Calculations on orthorhombic YAuOS (space group Cmme, No. 67) (+1% biaxial strain in the (001) plane) with B3LYP yield a calculated VBM–CBM gap of 1.72 eV.

With HSE06, we obtain for trigonal Ca2YSe3 (space group P-3m1, No. 164) (on the lattice of Ca2YS3) a calculated VBM–CBM gap of 0.00 eV.

With HSE06, we obtain for hexagonal VCrGaC (space group P63mc, No. 186) a calculated VBM–CBM gap of 0.00 eV.

Calculations on triclinic Al3B3N3P2As (space group P1, No. 1) with PBEsol yield a calculated VBM–CBM gap of 0.00 eV.

With LDA, we obtain for Hf2MoTiO8 (space group C222) a calculated VBM–CBM gap of 0.00 eV.

In experiments on TaSi2 (P6422), the band gap is 0 eV (a metal, no gap). Calculations on C40 tantalum disilicide (space group P6422, No. 181) with LDA yield a calculated VBM–CBM gap of 0.00 eV.

Calculations on HgGaBr4 (space group P-1) (+4.5% biaxial strain in the (001) plane, other dimensions held) with rev-vdW-DF2 yield a calculated VBM–CBM gap of 2.18 eV.

Calculations on tetragonal SrAgTeI (space group P4/nmm, No. 129) with HSE06 yield a calculated VBM–CBM gap of 1.03 eV.

With HSE06, we obtain for tetragonal TaCo4Al5 (space group P4/mmm, No. 123) (+1% biaxial strain in the (001) plane, other dimensions held) a calculated VBM–CBM gap of 0.00 eV.

Calculations on Ga2O2ClBr (space group Pmm2) with DD-PBE0 yield a calculated VBM–CBM gap of 4.82 eV.

With PBEsol+DMFT, we obtain for tetragonal La3Fe2O3P2 (space group I4/mmm, No. 139) (+4.5% shear strain between [100] and [001]) a calculated VBM–CBM gap of 0.00 eV.

With rMGGAC, we obtain for monoclinic CoTeBr (space group P21/m, No. 11) (on the lattice of CoTeI) a calculated VBM–CBM gap of 1.03 eV.